rhombohedral LaO3Sb in R3m / PET-OMAD-S (machine-learned potential) (remark: without LO-TO splitting) / top optical phonon: 644 cm⁻¹
hexagonal BP in P-6m2, uniaxial strain ε = -3% along [1-100] / GFN1-xTB (tight binding) (remark: without LO-TO splitting) / top optical phonon: 975 cm⁻¹ [experiment: unstrained BP (zinc blende, F-43m): highest zone-centre phonon = 794 cm⁻¹ (300 K, Raman scattering)]